First-principles data

When Zr₃TiTe₈ [R-3m, rhombohedral] (at a pressure of 1 GPa) is calculated with r²SCAN+D3(BJ), the volume is 29.9 Å³/atom. When La3Pd4Ag4 [Immm] is calculated with DFT-r2SCAN, the volume is 22.0 Å³/atom. We ran MACE-MPA-0 (machine-learned potential) on Hf₃ZrN₂Te₂ [P3m1, trigonal] and found that its volume is 17.4 Å³/atom. We ran rev-vdW-DF2 on BiTe [Fm-3m, cubic] and found that its volume is 33.7 Å³/atom. In experiments on it, the volume is 33.85 Å³/atom (diffraction). We ran rigid-ion Morse (force field) on SrSiO₃ [Pm-3m, cubic] (-0.5% isotropic strain within the (001) plane) and found that its volume is 10.4 Å³/atom. Experimentally, unstrained SrSiO3 (C2/c) has a volume of 14.87 Å³/atom (293 K, diffraction). We ran DFT-r2SCAN on FeMnPtAu5 [Pmm2] and found that its volume is 16.4 Å³/atom. We ran r²SCAN+D3(BJ) on NbPt₄Se₈Te₂ [P3m1, trigonal] (at a pressure of 0.5 GPa) and found that its volume is 22.1 Å³/atom. We ran vdW-DF2 on InB₂N₃ [P6₃/m, hexagonal] (at a pressure of 3 GPa) and found that its volume is 11.5 Å³/atom. We ran DFT-HSE06 on SrHfO3 [P63mc] (at 15 GPa) and found that its volume is 13.7 Å³/atom. We ran rev-vdW-DF2 on NaCl-type LuBi (uniaxial strain ε = -1% along [001]) and found that its volume is 29.7 Å³/atom. We ran MACE-MPA-0 (machine-learned potential) on ZrW₂TaC₄ [C2/m, monoclinic] and found that its volume is 11.3 Å³/atom. We ran DFT-r2SCAN on Ru2NiAl3 [P4/mmm] (+0.8% uniaxial strain along [001]) and found that its volume is 12.9 Å³/atom. We ran DFT-PBEsol on HfTa₂W₈ [C2/m, monoclinic] and found that its volume is 16.3 Å³/atom. When Pb₄Sn₃Te₇ [R3m, rhombohedral] is calculated with DFT-PBEsol, the volume is 32.4 Å³/atom. When MnAgTl₂Te₄ [I-42m, tetragonal] is calculated with DFT-r2SCAN, the volume is 36.0 Å³/atom. When c-TiS₂ is calculated with GFN1-xTB (tight binding), the volume is 18.8 Å³/atom. In experiments on TiS2 (C2/m), the volume is 39.12 Å³/atom (diffraction). We ran DFT-PBEsol on TlZnCdBO₃Cl₂ [R3, rhombohedral] (at a pressure of 0.5 GPa) and found that its volume is 21.9 Å³/atom. When WSBr4 [P-1] (at 0.5 GPa) is calculated with r²SCAN+D3(BJ), the volume is 28.3 Å³/atom. Measurements on WSBr4 (P21/c) at ambient pressure find a volume of 29.21 Å³/atom (diffraction). When In₂B₃P₄Sb [Cm, monoclinic] is calculated with PET-MAD-S 1.6 (machine-learned potential), the volume is 17.6 Å³/atom. We ran r²SCAN+D3(BJ) on TiSnPtSe6 [P3m1] and found that its volume is 23.2 Å³/atom. We ran LAK on Pb2Zn2SeTe3 [P-4m2] and found that its volume is 36.5 Å³/atom. We ran MACE-MPA-0 (machine-learned potential) on SrCaPb₄O₁₀ [P1, triclinic] and found that its volume is 15.7 Å³/atom. We ran MS-PBEl on BaSr₂ZnTe₄ [P2/m, monoclinic] and found that its volume is 38.0 Å³/atom. When Al₅NAs₃Sb [Cm, monoclinic] is calculated with DFT-PBEsol, the volume is 21.9 Å³/atom.